{"compound": "CdInS2Cl", "space_group": "P2/m", "method": "hybrid DFT (HSE06)", "calculated energy gap [eV]": 1.8}
{"compound": "Hf3N2O3", "space_group": "Cmcm", "system": "under 6 GPa pressure", "method": "DFT-PBE", "longest Hf bond length in the first coordination shell [Å]": 2.284, "ΔV/V [%]": -3.020}
{"compound": "PtCu2Co2", "space_group": "R3m", "method": "DFT-PBE", "volume per atom [Å³ per atom]": 13}
{"compound": "stannous sulfide (SnS)", "system": "freestanding sheet", "method": "DFT-PBEsol", "conduction band minimum below the vacuum level [eV]": 3.2}
{"compound": "ordered Hg0.5Zn0.5S0.75Se0.25", "space_group": "P3m1", "method": "LAK", "electron effective mass [m0]": 0.11}
{"compound": "CoRuGeSi", "space_group": "P21", "method": "PET-OMat-S (machine-learned potential)", "formation energy from the elements [eV atom⁻¹]": -0.4}
{"compound": "Bi2SSeTe", "space_group": "R3m", "system": "R3m ordering, 50% unlike pairs", "method": "DFT (LDA)", "remark": "doubtful: it includes the strain energy of another functional's geometry", "formation energy from the elements [eV atom⁻¹]": -0.3}
{"compound": "Sr2ZrRuO6", "space_group": "I4/m", "method": "vdW-DF", "volume per atom [Å³ per atom]": 14}
{"compound": "Cd3NiS4", "space_group": "Amm2", "method": "PET-OMat-S (machine-learned potential)", "min. optical phonon freq. at Γ (imag. as negative) [1/cm]": 39.82}
{"compound": "ordered Li2TiSi0.5Ge0.5O5", "space_group": "P-4m2", "system": "under biaxial strain of +2.4% in the (001) plane", "method": "DFT-PBEsol", "volume per atom [Å³ per atom]": 10}
{"compound": "γ-vanadium dihydride", "method": "WC", "elastic stiffness constant C44 [GPa]": 106.5, "ν (Hill average)": 0.280, "aggregate compressional wave velocity V_P [km s⁻¹]": 8.246, "transverse sound velocity v_t of the polycrystalline aggregate [km s⁻¹]": 4.562, "elastic Debye temperature θ_D [K]": 829.7}
{"compound": "Ta2NbCrN4", "space_group": "P3m1", "system": "under biaxial strain of -2.25% in the (11-20) plane", "method": "DFT-PBE", "DOS within ~0.2 eV of E_F [states/eV per atom]": 0.389, "degree of spin polarisation around E_F [%]": -15.96, "maximum spin magnetic moment on a single atom [Bohr magnetons]": 1.423, "E_strain [meV atom⁻¹]": 13.54, "average in-plane normal stress (+ tensile, − compressive) [GPa]": -7.056}
{"compound": "LiSrLaNb3O9", "space_group": "P3m1", "method": "DFT-PBEsol", "calculated energy gap [eV]": 0.0}
{"compound": "TiNiCoAl", "space_group": "P4mm", "system": "using the TiRhCoAl cell parameters", "method": "DFT-PBE", "net spin moment [μB per atom]": 0.3}
{"compound": "ZrCuSiAs", "space_group": "P4/nmm", "system": "+2% biaxial strain in the (001) plane", "method": "DFT-PBEsol", "DOS within ~0.2 eV of E_F [states/eV per atom]": 0.170, "E_strain [meV atom⁻¹]": 9.594, "average in-plane normal stress (+ tensile, − compressive) [GPa]": 4.766}
{"compound": "lanthanum copper oxysulfide (LaCuOS)", "space_group": "P4/nmm", "method": "PBE+D3(BJ)", "volume per atom [Å³ per atom]": 17, "experiment": "volume 17.00 Å³/atom (diffraction)"}
{"compound": "Hf2Pt3Se10", "space_group": "P-3m1", "method": "LDA (VWN)", "DOS within ~0.4 eV of E_F [states/eV per atom]": 0.194}
{"compound": "elemental gallium (Ga)", "space_group": "Cmce", "system": "[010] axis strained uniaxially by -1%", "method": "DFT-PBEsol", "min. optical phonon freq. at Γ (imag. as negative) [1/cm]": 67.24}
{"compound": "α-lithium metaaluminate", "method": "DFT-PBEsol", "unit-cell parameter a [Å]": 2.803, "length of lattice vector c [Å]": 14.19, "theoretical density [g/cm³]": 3.401, "mean distance to the closest neighbouring atom [Å]": 1.962, "minimum distance from O to its nearest neighbors [Å]": 1.915, "longest O bond length in the first coordination shell [Å]": 2.102, "experiment": "a = 2.801, c = 14.214 Å (α, NaHF2 type), density 3.41 g/cm³ (α)"}
{"compound": "Sr2CoMnO5", "space_group": "P4/mmm", "system": "[001] axis strained uniaxially by -1.2%", "method": "BLYP", "net spin moment [μB per atom]": 0.6}
{"compound": "IrCu3", "space_group": "Cmmm", "method": "DFT (r2SCAN)", "unit-cell parameter a [Å]": 2.678, "lattice parameter b [Å]": 4.410, "length of lattice vector c [Å]": 8.567, "theoretical density [g/cm³]": 12.56, "mean distance to the closest neighbouring atom [Å]": 2.483, "minimum distance from Ir to its nearest neighbors [Å]": 2.580}
{"compound": "PbCdSeTe", "space_group": "R3m", "system": "-1.5% uniaxial strain along [11-20]", "method": "DFT (LDA)", "volume per atom [Å³ per atom]": 27}
{"compound": "CuAu-ordered Ga0.5Al0.5N", "method": "r²SCAN+rVV10", "calculated energy gap [eV]": 3.4}
{"compound": "In2GaAs3", "space_group": "Imm2", "method": "revPBE", "volume per atom [Å³ per atom]": 29}
{"compound": "AlB3N3P", "space_group": "Pmm2", "method": "PBE+D3(BJ)", "formation energy from the elements [eV atom⁻¹]": -0.5}
{"compound": "ordered Ba0.5Sr0.5CaSn", "space_group": "Pmn21", "system": "+1.8% [001]/[100] shear strain", "method": "PET-OMAD-S (machine-learned potential)", "E_strain [meV atom⁻¹]": 0.800, "stress in shear [GPa]": 0.418}
{"compound": "Nb3AsP2", "space_group": "Cm", "system": "Cm ordering, 42% unlike pairs", "method": "PET-OMAD-S (machine-learned potential)", "volume per atom [Å³ per atom]": 16}
{"compound": "Ti2PtAg", "space_group": "P4/mmm", "method": "PET-OMat-S (machine-learned potential)", "remark": "without LO-TO splitting", "highest-frequency Γ mode without LO–TO splitting [1/cm]": 242}
{"compound": "GeSc2Se2Te2", "space_group": "I-4m2", "system": "under biaxial strain of -2.4% in the (001) plane", "method": "DFT (r2SCAN)", "hole conductivity effective mass (directional harmonic mean) [m0]": 0.167, "E_strain [meV atom⁻¹]": 15.51, "average in-plane normal stress (+ tensile, − compressive) [GPa]": -4.133}
{"compound": "sodium cobalt oxide (NaCoO2)", "space_group": "Pmmn", "system": "[001] axis strained uniaxially by -1%", "method": "DFT-PBE", "longest Co bond length in the first coordination shell [Å]": 1.894, "average transverse strain [%]": 0.297}
{"compound": "ordered CdSe0.5Te0.5", "space_group": "P-4m2", "method": "revTPSS", "remark": "doubtful: it includes the strain energy of another functional's geometry", "total energy with respect to the Cm structure [meV atom⁻¹]": -0.69}
{"compound": "2H-gallium(III) antimonide", "method": "hybrid DFT (HSE06)", "calculated direct band gap [eV]": 0.270, "experiment": "GaSb (P63mc): band gap 0.84 eV (nanostructure, monochromated valence EELS onset)"}